DFT results

According to MACE-MPA-0 (machine-learned potential), InGaAlP3 (Cm) (-1.6% biaxial strain in the (100) plane) has a volume of 22.2 Å^3/atom.
According to PET-OMat-S (machine-learned potential), Li₇O₆Ta (R3, rhombohedral) has a volume of 9.4 Å^3/atom.
According to MACE-MPA-0+D3(BJ) (machine-learned potential), Al₂InSb₃ (P3m1, trigonal) (under 4.5 GPa) has a volume of 28.6 Å^3/atom.
According to r2SCAN+rVV10, lutetium hexaboride (Pm3̄m, cubic) has a volume of 9.6 Å^3/atom.
At the DFT-PBEsol level, CoMnNi₂ (P2/m, monoclinic) shows a volume of 10.7 Å^3/atom.
According to DFT-PBEsol, NbP₂Ta (Imm2, orthorhombic) (+1% isotropic strain within the (001) plane) has a volume of 15.7 Å^3/atom.
At the DFT-PBE level, La₂Lu₂O₉Y₂ (P3m1, trigonal) (+2.4% [0001] uniaxial strain) shows a volume of 14.6 Å^3/atom.
According to DFT-r2SCAN, LuN₃Sc₂ (Immm, orthorhombic) (+2.4% [001] uniaxial strain) has a volume of 12.3 Å^3/atom.
At the SevenNet-0 (machine-learned potential) level, cadmium hafnate (Cm, monoclinic) shows a volume of 12.9 Å^3/atom.
At the GFN1-xTB (tight binding) level, hexagonal diamond tin (P6₃/mmc, hexagonal) shows a volume of 34.5 Å^3/atom. When Sn (I41/amd) is measured, the volume is 27.06 Å³/atom (298 K, diffraction).
According to DFT-PBEsol, CaCdO₂ (P4/mmm, tetragonal) has a volume of 14.2 Å^3/atom.
At the TPSS level, AsGaInP (P3m1, trigonal) shows a volume of 24.8 Å^3/atom.
At the DFT-PBEsol level, NiPdSi₂ (Pmc2₁, orthorhombic) (+2% isotropic strain within the (100) plane) shows a volume of 13.2 Å^3/atom.
At the MACE-MPA-0 (machine-learned potential) level, Al₂GaInO₆ (Cm, monoclinic) (+4.5% isotropic strain within the (100) plane) shows a volume of 11.7 Å^3/atom.
According to PET-OMat-S (machine-learned potential), Ag₄SeTe (Pc, monoclinic) (under 0.5 GPa) has a volume of 22.1 Å^3/atom.
According to DFT (LDA), orthorhombic bismuth metasilicate (Cmc2₁, orthorhombic) has a volume of 13.4 Å^3/atom.